Simulation summary

compound; symmetry; case; method; remark; result; expt.
Ti4CrWAl4; P4/m; -; PBEsol; -; formation energy per atom -0.12 eV per atom; -
Zr4In2AlGa; Cmmm; 1 + 1 superlattice; MACE-MPA-0 (machine-learned potential); -; "Voigt–Reuss–Hill shear modulus 45.75 GPa; isotropic Young's modulus in the Voigt–Reuss–Hill (VRH) scheme 118.8 GPa; Poisson's ratio (Voigt–Reuss–Hill average) 0.298; longitudinal sound velocity v_l (polycrystalline) 4.789 km s⁻¹; polycrystalline shear wave velocity 2.569 km s⁻¹; Θ_D (elastic) 311.1 K"; -
CoFeMn2; Amm2, no. 38; superlattice period 1 + 1; r2SCAN; -; theoretical band gap 0.00 eV; -
Li2RbTe2Tl; P4mm, no. 99; -; LDA (VWN); -; theoretical band gap 1.46 eV; -
ordered PbSe0.5S0.5; P-3m1, no. 164; superlattice period 3 + 3; r2SCAN; -; formation energy per atom -0.68 eV per atom; -
Gd2NiZn3; Pmm2, no. 25; -; PBEsol; -; V/N 18.9 Å³ per atom; -
KRuO3; Pm-3m; -; r2SCAN; -; "lattice parameter a 3.874 Å; D_calc 5.376 g/cc; avg. NN distance r_NN 2.097 Å; avg. distance from Ru to its 6 NNs 1.937 Å"; -
PbPd6Sn; Fm-3m, no. 225; superlattice period 1 + 1; LAK; doubtful: the k-mesh, or the interpolation on it, may be too coarse; average DOS within approximately ±0.4 eV of the Fermi level 0.374 states/eV per atom; -
GaSSc2; P63/mmc, no. 194; -; HSE06; -; average DOS within approximately ±0.4 eV of the Fermi level 0.390 states/eV per atom; -
ReSTe; F-43m, no. 216; -; PET-MAD-S 1.6 (machine-learned potential); -; V/N 21.3 Å³ per atom; volume 21.11 Å³/atom (296 K, diffraction)
Br6CdCs2Mn; P-6m2, no. 187; superlattice period 2 + 2; r2SCAN; not the ground state; V/N 34.3 Å³ per atom; -
ScInTe2; P-3m1; 1 + 1 superlattice; optPBE-vdW; -; formation energy per atom -0.89 eV per atom; -
Ta2Cr3Co; R-3m; -; PBEsol; -; "average DOS within approximately ±0.4 eV of the Fermi level 1.294 states/eV per atom; spin polarization near the Fermi level -0.44 %; maximum site-projected spin moment 0.351 μ_B"; -
AlInPt; P4/nmm, no. 129; superlattice period 1 + 1; PBEsol; -; Θ_D (elastic) 235.9 K; -
AlCoNiYZr; Pmm2, no. 25; superlattice period 1 + 1; TM; doubtful: it includes the strain energy of another functional's geometry; formation energy per atom -0.40 eV per atom; -
AuBiCeSb; Pmm2, no. 25; -; MACE-MPA-0 (machine-learned potential); -; Θ_D (elastic) 188.4 K; -
ordered Mo0.75W0.25TeSe; Pm, no. 6; -; HSE06+D3; -; avg. distance from Te to its 3 NNs 2.695 Å; -
Fe2Co2PtNi; P6mm; 1 + 1 superlattice; LDA; -; net magnetization 1.37 μB/atom; -
S2Si; -; ultrathin sheet; HSE06+D3; -; theoretical smallest direct gap 2.993 eV; -
C2CrMoTaV; Pm, no. 6; superlattice period 1 + 1; PBEsol; -; average DOS within approximately ±0.4 eV of the Fermi level 0.657 states/eV per atom; -
ordered CaHf0.5Ti0.5Sb2; P2/m, no. 10; superlattice period 1 + 1; HSE06; -; theoretical band gap 0.00 eV; -
Co2FeNiZr8; P4212, no. 90; superlattice period 2 + 2; EAM (force field); doubtful: it relaxed to a cell whose proportions differ from the given one's by over 8%; V/N 18.0 Å³ per atom; -
MgCuAgSnTe4; P2; 2 + 2 superlattice; PET-MAD-S 1.6 (machine-learned potential); -; V/N 31.8 Å³ per atom; -
CoW; Pmma, no. 51; -; PET-OMat-S (machine-learned potential); -; formation energy per atom 0.05 eV per atom; -
Zr8Rh2CuAg; Pmmm; 1 + 1 superlattice; mBEEF; doubtful: it includes the strain energy of another functional's geometry; formation energy per atom -0.39 eV per atom; -
Cu2As2SeS; P21/c; 2 + 2 superlattice; PBEsol; -; formation energy per atom -0.14 eV per atom; -
Ti4ZnRh; P4/mmm; 1 + 1 superlattice; PET-MAD-S 1.6 (machine-learned potential); -; formation energy per atom -0.44 eV per atom; -
CuPtSc3; P2/c, no. 13; superlattice period 2 + 2; HSE06; -; formation energy per atom -0.66 eV per atom; -
AsSe3Sn; -; ultrathin sheet, bilayer, 0° twist, Se atop Se; r2SCAN+D3(BJ); -; "average DOS within approximately ±0.2 eV of the Fermi level 0.489 states/eV per atom; binding energy per unit area between the two layers 0.225 J/m²"; -
Mo2Ta; Fd-3m, no. 227; -; HSE06; -; theoretical band gap 0.00 eV; -
LaCmCl6; P-6, no. 174; -; PBEsol; -; "lattice parameter a 7.371 Å; c-axis length 4.222 Å; D_calc 5.004 g/cc; avg. NN distance r_NN 2.865 Å; avg. distance from Cl to its 3 NNs 2.884 Å"; -
NiTi2; I4/mmm, no. 139; -; HSE06; -; formation energy per atom -0.27 eV per atom; NiTi2 (Fd-3m): formation enthalpy -83.68 kJ/mol (298 K)